| crystal | symmetry | case | theory | remark | result | expt. |
|---|---|---|---|---|---|---|
| Fe₆CoAl | P4/mmm | - | DFT (LDA) | - | formation energy -0.1 eV/atom | - |
| HfSnO₄ | P4/nmm | - | DFT-r2SCAN | - | conduction-band effective mass 0.26 m0 | - |
| ordered Cd₀.₂₅Hg₀.₇₅S₀.₆₂₅Se₀.₃₇₅ | P3m1 | - | PET-OMat-S+D3(BJ) (machine-learned potential) | - | bulk modulus K 53 GPa | - |
| ordered Ta₀.₆₂₅Nb₀.₃₇₅ | P4/mmm | +1.5% biaxial strain parallel to (001), zero out-of-plane strain | DFT-r2SCAN | - | average nearest-neighbor distance 2.886 Å; shortest Nb–neighbor distance in the first coordination shell 2.885 Å; maximum distance from Nb to its first-shell neighbors 2.893 Å | - |
| Hf₈Ru₃Zn | P4/mmm | - | optB86b-vdW | - | N(E) within ~0.4 eV of E_F 0.829 states/eV per atom | - |
| Ta₂O₅ (tantalum pentoxide) | P1̄ | using the V₂O₅ cell parameters | GLLB-SC | doubtful | reciprocal of the direction-averaged inverse hole effective mass 2.147 m0 | - |
| Mg₂Sc₂Cu | I4/mmm | - | PET-OMat-S (machine-learned potential) | - | lowest zone-center optical phonon frequency (negative if imaginary) 116.8 cm-1 | - |
| AlS | Pnnm | - | DFT-r2SCAN | - | reciprocal of the direction-averaged inverse hole effective mass 0.988 m0; Voigt–Reuss–Hill shear modulus 20.30 GPa; aggregate Young's modulus Y (VRH) 51.86 GPa; Voigt-Reuss-Hill Poisson ratio ν_VRH 0.277; polycrystalline P-wave velocity 5.587 km/s | - |
| CrGa | Pm-3m | - | DFT-PBEsol | - | mean atomic volume 14 Å³ per atom | CrGa (R-3m): volume = 13.78 Å³/atom (diffraction) |
| C₆H₁₁NSe₅ | P1 | at 8 gigapascals | TPSSh | - | calculated band gap E_g 1.6 eV | - |
| InAu₂Sb | P1̄ | - | DFT-HSE06 | - | N(E) within ~0.4 eV of E_F 0.328 states/eV per atom | - |
| Sn₃O₄ (tritin tetroxide) | Pbam | - | DFT-PBEsol | - | bulk modulus K 42 GPa | - |
| Al₂Cu | I4/mmm | - | DFT-HSE06 | - | mean atomic volume 15 Å³ per atom | Al2Cu (I4/mcm): volume = 14.96 Å³/atom (diffraction) |
| C₁₂H₁₄N₄O₆Zn | P1̄ | - | r2SCAN+D3(BJ) | - | calculated band gap E_g 2.7 eV | - |
| Zn5CdSiO8 | Immm | - | DFT-PBEsol | - | E_onset (α = 10 μm⁻¹) 3.217 eV; R at 589 nm 15.88 %; n(589 nm) 2.324; optical extinction coefficient at a wavelength of 589 nm 0.028; n(193 nm) 2.062; optical extinction coefficient at a wavelength of 193 nm 0.655 | - |
| AgAlGeO₄ | I4̄ | -1.2% (001) biaxial strain | SCAN | - | conduction-band effective mass 0.56 m0 | - |
| CuCo₇ | P6̄m2 | - | DFT-HSE06 | doubtful: the cell isn't fully relaxed | N(E) within ~0.2 eV of E_F 0.255 states/eV per atom; spin polarization P close to the Fermi level -9.95 %; max. atomic spin moment m_s 2.283 Bohr magnetons | - |
| TiTcPdAl | F4̄3m | - | vdW-DF2 | - | N(E) within ~0.2 eV of E_F 0.197 states/eV per atom; ⟨v_F⟩ 2.651 10⁵ m/s; Voigt–Reuss–Hill shear modulus 78.45 GPa; aggregate Young's modulus Y (VRH) 202.3 GPa; C11 264.0 GPa; C12 108.0 GPa | - |
| Ti₃MoIn₂ | Cmmm | - | DFT-r2SCAN | - | Debye temperature from elastic wave velocities 366.1 K | - |
| ordered Hf₀.₂₅Zr₀.₇₅S₁.₅Se₀.₅ | P3m1 | - | r2SCAN+rVV10 | - | density 4.693 g/cc; average nearest-neighbor distance 2.591 Å; lattice parameter a 3.692 Å; c-axis length 24.06 Å; mean distance between the zirconium site and the 6 closest atoms 2.604 Å | - |
| Ta3MoC4 | I4/mmm | - | HISS | - | calculated band gap E_g 0.0 eV | - |
| PbSnCdSe₃ | P2₁/m | - | DFT-PBEsol | - | conduction-band effective mass 0.26 m0 | - |
| Co3Al2 | P4/mmm | - | MACE-MPA-0 (machine-learned potential) | - | formation energy -0.4 eV/atom | - |
| Co₂Ag₂CuRu | C2/m | - | DFT (LDA) | - | magnetic moment per atom 0.8 μ_B/atom | - |
| Hf₅Os₄Co | P4/mmm | +3% (001) biaxial strain | vdW-DF3-opt2 | - | half-trace of the in-plane stress tensor (compression negative) 12.23 GPa | - |
| NaCuSe | Cmme | +2% (001) biaxial strain | HSE06+BSE | - | median optical transition energy E_med 4.466 eV | - |
| Hf2MnSe3S3 | Cm | - | rVV10 | - | formation energy -1.2 eV/atom | - |
| TiNb3S4Se4 | P3m1 | at 6 GPa | r2SCAN+D3(BJ) | - | volumetric change -9.806 % | - |
| MnCoPt6Ni | Fmm2 | - | DFT-HSE06 | - | N(E) within ~0.2 eV of E_F 0.334 states/eV per atom; spin polarization P close to the Fermi level -6.52 %; max. atomic spin moment m_s 4.141 Bohr magnetons | - |
| C₆H₆O₄ | P2₁ | at 2 gigapascals | rVV10 | - | mean atomic volume 8 Å³ per atom | C6H6O4 (P21) at ambient pressure: volume = 9.73 Å³/atom (173 K, diffraction) |
| BaHfN2O8 | P-3m1 | - | DFT-r2SCAN | - | density 4.893 g/cc; average nearest-neighbor distance 1.544 Å; lattice parameter a 4.948 Å; c-axis length 7.553 Å; mean distance between the nitrogen site and the 4 closest atoms 1.365 Å | - |
| C₁₀H₁₀Br₄N₂Zn | P2₁/c | - | OFR2 | - | calculated band gap E_g 1.8 eV | - |